{"compound": "CoY3C4", "space_group": "#12", "method": "HSE", "enthalpy of formation [eV per atom]": -0.28}
{"compound": "Ir6Al5Si", "space_group": "Cmmm", "method": "TM", "calculated bandgap energy [eV]": 0.00}
{"compound": "Nb5Pb", "space_group": "Cmmm", "system": "+3.6% shear strain between [001] and [100]", "method": "r2SCAN+rVV10", "calculated bandgap energy [eV]": 0.00}
{"compound": "Cd5Se4Te", "space_group": "R3m", "system": "+1% biaxial strain in the (11-20) plane", "expt.": "CdSe0.8Te0.2 (alloy, P63mc): band gap 1.56 eV (film, optical absorption)", "method": "HSE", "calculated bandgap energy [eV]": 0.79}
{"compound": "C16H10ZnN4O2", "space_group": "#2", "system": "under 6 GPa pressure", "method": "LDA", "calculated bandgap energy [eV]": 2.17}
{"compound": "HgSrAs", "space_group": "#187", "method": "PET-OMAD-S (machine-learned potential)", "remark": "without LO-TO splitting", "highest-frequency Γ mode without LO–TO splitting [cm-1]": 149}
{"compound": "Au3GeS4", "space_group": "#31", "method": "LDA", "remark": "doubtful: it includes the strain energy of another functional's geometry", "enthalpy of formation [eV per atom]": -0.01}
{"compound": "Y5LaSb6", "space_group": "#12", "system": "+1.5% [100]/[010] shear strain", "method": "PET-OMat-S (machine-learned potential)", "energy difference ΔE with respect to the unstrained lattice [meV/atom]": 0.647, "shear stress σ_s [GPa]": 0.455}
{"compound": "Al3CoTi4", "space_group": "#8", "system": "+1% equibiaxial strain in (001)", "method": "GGA-PBEsol", "electronic density of states near the Fermi level (within about 0.2 eV) [states/eV per atom]": 0.939, "energy difference ΔE with respect to the unstrained lattice [meV/atom]": 1.613, "average of the two in-plane principal stresses (tension taken as positive) [GPa]": 1.792}
{"compound": "BiKSSe", "space_group": "#8", "method": "GGA-PBEsol", "V/N [Å^3/atom]": 28.1}
{"compound": "HoFe3Au2", "space_group": "P6/mmm", "system": "on the lattice of HoFe3Cu2", "method": "PBEsol+SOC", "total magnetic moment per atom [μ_B/atom]": 1.56}
{"compound": "SnHgSe", "space_group": "#156", "method": "LDA", "V/N [Å^3/atom]": 24.6}
{"compound": "Al8Ir", "space_group": "#139", "method": "PET-OMat-S (machine-learned potential)", "V/N [Å^3/atom]": 15.6}
{"compound": "orthorhombic calcium hydride", "method": "GGA-PBEsol", "Debye temperature Θ_D from the average sound velocity [K]": 605.8}
{"compound": "BiSbSi2O7", "space_group": "#5", "method": "MACE-MPA-0 (machine-learned potential)", "V/N [Å^3/atom]": 14.0}
{"compound": "Al4PdSc5", "space_group": "#123", "method": "r²SCAN", "remark": "without LO-TO splitting", "highest-frequency Γ mode without LO–TO splitting [cm-1]": 293}
{"compound": "Al3B5P5As3", "space_group": "#156", "method": "N12-SX", "calculated bandgap energy [eV]": 0.40}
{"compound": "MoV2Si5C8", "space_group": "#160", "method": "GGA-PBEsol", "V/N [Å^3/atom]": 10.9}
{"compound": "MnCo2Pt8", "space_group": "C2/m", "system": "-3% biaxial strain in the (100) plane", "method": "r²SCAN", "total magnetic moment per atom [μ_B/atom]": 0.92}
{"compound": "BaPtGe2", "space_group": "R-3m", "method": "MACE-MPA-0 (machine-learned potential)", "V/N [Å^3/atom]": 24.3}
{"compound": "tin telluride (SnTe)", "space_group": "#11", "expt.": "SnTe (Fm-3m): band gap 0.18 eV", "method": "HSE", "calculated smallest direct gap [eV]": 0.902}
{"compound": "Mo3W2", "space_group": "#12", "system": "in the unit cell of Nb2Mo3", "method": "GGA-PBEsol", "electronic density of states near the Fermi level (within about 0.2 eV) [states/eV per atom]": 0.546}
{"compound": "Cu4CoZr", "space_group": "#216", "method": "HSE", "calculated bandgap energy [eV]": 0.00}
{"compound": "RhNiSi3Ge", "space_group": "P2/m", "method": "HSE", "remark": "doubtful: it includes the strain energy of another functional's geometry", "enthalpy of formation [eV per atom]": -0.41}